{"compound": "TiAgS2", "space_group": "R3m, #160", "method": "SevenNet-l3i5 (machine-learned potential)", "remark": "without LO-TO splitting", "ω_max(Γ) [cm-1]": 333}
{"compound": "CdTe", "space_group": "P6422, #181", "method": "DFT-PBE", "remark": "without LO-TO splitting", "ω_max(Γ) [cm-1]": 153, "experiment": "CdTe (F-43m): highest zone-centre phonon = 141 cm⁻¹ (Raman scattering)"}
{"compound": "Co2PdPtGe4", "space_group": "Pm, #6", "method": "PET-OMat-S (machine-learned potential)", "remark": "without LO-TO splitting", "ω_max(Γ) [cm-1]": 276}
{"compound": "Li2TaNbS6", "space_group": "R3", "system": "+2% biaxial strain in the (0001) plane, other dimensions held", "method": "DFT-PBE", "remark": "without LO-TO splitting", "ω_max(Γ) [cm-1]": 435}
{"compound": "NiPtGeSi", "space_group": "P21, #4", "method": "PET-OMat-S (machine-learned potential)", "remark": "without LO-TO splitting", "ω_max(Γ) [cm-1]": 356}
{"compound": "1T-TaS2", "method": "DFT (LDA)", "remark": "without LO-TO splitting", "ω_max(Γ) [cm-1]": 384, "experiment": "TaS2 (2H, P63/mmc): highest zone-centre phonon = 400 cm⁻¹ (Raman spectroscopy)"}
{"compound": "nordenskiöldine (CaB2SnO6)", "method": "DFT-PBE", "remark": "without LO-TO splitting", "ω_max(Γ) [cm-1]": 1195}
{"compound": "PbZrBa2O6", "space_group": "Fm-3m, #225", "method": "MACE-MPA-0 (machine-learned potential)", "remark": "without LO-TO splitting", "ω_max(Γ) [cm-1]": 712}
{"compound": "Co3O4", "space_group": "Fd-3m, #227", "system": "+1.5% isotropic strain within the (001) plane", "method": "DFT-PBE", "remark": "doubtful; without LO-TO splitting", "ω_max(Γ) [cm-1]": 603, "experiment": "unstrained Co3O4 (normal cubic spinel, Fd-3m): highest zone-centre phonon = 691 cm⁻¹ (Raman)"}
{"compound": "Bi2Mg2Ca", "space_group": "P-3m1, #164", "system": "+3% [0001] uniaxial strain", "method": "DFT (LDA)", "remark": "without LO-TO splitting", "ω_max(Γ) [cm-1]": 236}
{"compound": "TiZrBa2O6", "space_group": "Fm-3m, #225", "method": "DFT-PBEsol", "remark": "without LO-TO splitting", "ω_max(Γ) [cm-1]": 779}
{"compound": "Au3RbO2", "space_group": "P-3m1, #164", "method": "DFT-PBEsol", "remark": "without LO-TO splitting", "ω_max(Γ) [cm-1]": 539}